Computed values

ordered MoS₁.₅Se₀.₅, nanosheet | GFN1-xTB (tight binding) | calculated minimum direct energy gap 1.396 eV
Ni (I4/mmm) | DFT-PBE | maximum local spin moment 0.149 μB [measured: Ni (Fm-3m): ordered moment 0.62 μB (for Ni, neutron scattering)]
ordered MoS₁.₅Te₀.₅ (P3m1) | DFT (LDA) | calculated minimum direct energy gap 0.799 eV
SbB7P8 (Imm2) | PBE+D3(BJ) | ΔHf 0.46 eV atom⁻¹
ordered Hf₀.₅Ti₀.₅O₂ (Pc), +1.2% strain applied along the [010] axis | DFT-PBE | cell length a 4.962 angstrom | b 5.044 angstrom | unit-cell edge length c 5.344 angstrom | theoretical density 7.263 g/cm³ | ⟨dNN⟩ 1.926 angstrom | d_min(O–first shell) 1.846 angstrom [measured: unstrained Hf0.5Ti0.5O2 (Pbcn): density 7.21 g/cm³]
RuNiAl₂ (P4/mmm), +1.6% strain applied along the [001] axis | DFT-PBE | V/N 13.0 A^3/atom
Al2AsP (R3m) | PBE+D3 | me* 0.32 mₑ
CaCoCl₅ (C2/c) | PET-OMat-S (machine-learned potential) | ΔHf -1.42 eV atom⁻¹